{"compound": "GdRu2", "space_group": "P6_3/mmc, #194", "measured": "formation enthalpy -65.1 kJ/mol (powder, direct synthesis calorimetry)", "method": "BLYP", "energy of formation [eV per atom]": -0.35}